{"formula": "Gd(CN2)F", "sg": "#63", "xc": "HSE", "calculated band gap E_g [eV]": 4.0}
{"formula": "double perovskite Ba2LuNbO6", "xc": "HSE", "calculated band gap E_g [eV]": 4.6}
{"formula": "Sc2TiO5", "sg": "#36", "xc": "HSE", "calculated band gap E_g [eV]": 5.0}
{"formula": "Bi2GeO5", "sg": "#36", "xc": "an optimally tuned hybrid with spin-orbit coupling", "calculated band gap E_g [eV]": 4.0, "experimental value": "Bi2GeO5 (orthorhombic, Cmc21): optical gap 3.35 eV (powder, nanostructure, from absorption edge near 370 nm, nanosheet microflowers, UV-vis diffuse reflectance)"}
{"formula": "Sr(SCN)2", "sg": "#15", "xc": "DD-RSH-CAM with spin-orbit coupling", "calculated band gap E_g [eV]": 6.5}
{"formula": "Ca2Sn3O8", "sg": "#12", "xc": "HSE", "calculated band gap E_g [eV]": 4.3}
{"formula": "LiBeP", "sg": "P4/nmm", "xc": "r²SCAN", "calculated band gap E_g [eV]": 1.5}
{"formula": "Ca7NbSi4O17F", "sg": "Pc", "xc": "r²SCAN", "calculated band gap E_g [eV]": 4.4}
{"formula": "ordered Ga0.75Al0.25N", "sg": "#6", "xc": "HSE", "calculated band gap E_g [eV]": 3.7, "experimental value": "Ga0.75Al0.25N (alloy): optical gap 4.2 eV (film, nanostructure, 10 K, approximate absorption edge, waveguide layer in GaN quantum dot heterostructure, photoluminescence excitation)"}
{"formula": "Bi3AlTa12O36", "sg": "Cm", "xc": "HSEsol", "calculated band gap E_g [eV]": 4.5}
{"formula": "Ag3PS4", "sg": "Pmn21", "xc": "TASK", "calculated band gap E_g [eV]": 2.4, "experimental value": "band gap 2.43 eV (powder, diffuse reflectance)"}
{"formula": "ZnAlPS", "sg": "#160", "xc": "HSE", "calculated band gap E_g [eV]": 3.0}
{"formula": "Ac2S3", "sg": "#62", "xc": "HSE", "calculated band gap E_g [eV]": 2.1}
{"formula": "Ga2TeS2", "sg": "#109", "xc": "HSE06+D3", "calculated band gap E_g [eV]": 3.0}
{"formula": "LiMg2IO6", "sg": "#146", "xc": "HSE", "calculated band gap E_g [eV]": 4.9}
{"formula": "double perovskite Sr2InTaO6", "xc": "HSE", "calculated band gap E_g [eV]": 5.9, "experimental value": "band gap 3.84 eV (powder, diffuse reflectance)"}